With DFT-r2SCAN, we obtain for monoclinic Zr2P2O in C2/m (-1% (100) biaxial strain) a mean atomic volume of 19 Å3/atom.

Calculations on monoclinic K2YBiS4 in P2/m (under uniaxial strain of +2.25% in the [100] direction) with DFT-HSE06 yield a calculated band-gap energy of 2.9 eV.

Experiment gives Zr2Se (Pnnm) a volume of 19.91 Å³/atom (diffraction). With vdW-DF3-opt1, we obtain for hexagonal Zr2Se in P6_3/mmc a mean atomic volume of 21 Å3/atom.

With SevenNet-l3i5+D3(BJ) (machine-learned potential), we obtain for rhombohedral SrSn2N2 in R-3m (remark: doubtful: it relaxed to a cell whose proportions differ from the given one's by over 8%) an elastic modulus C44 of 6.94 GPa and a Hill-averaged Poisson ratio of 0.384.

Calculations on trigonal Na2ThP2 in P-3m1 (under uniaxial strain of +1.5% in the [0001] direction) with DFT-r2SCAN yield a static εr of 20.

With DFT-r2SCAN, we obtain for tetragonal AgCu2SbTe4 in I-42m (-0.75% (110) biaxial strain) a calculated band-gap energy of 0.0 eV.

With DFT-PBEsol, we obtain for LaTaN2O in Pmc21 a Hill-averaged shear modulus GH of 100.2 GPa, a Young's modulus E in the Hill approximation of 254.6 GPa, a Hill-averaged Poisson ratio of 0.271, a longitudinal sound speed in the polycrystalline material of 5.873 km s⁻¹ and a transverse acoustic velocity vT in polycrystalline form of 3.293 km s⁻¹.

Calculations on tetragonal BiCuOTe (bismuth copper oxytelluride) in P4/nmm with DFT-r2SCAN yield an elastic modulus C44 of 17.98 GPa, a Hill-averaged Poisson ratio of 0.342, a longitudinal sound speed in the polycrystalline material of 3.550 km s⁻¹, a transverse acoustic velocity vT in polycrystalline form of 1.739 km s⁻¹ and a Debye temperature from elastic constants of 215.7 K.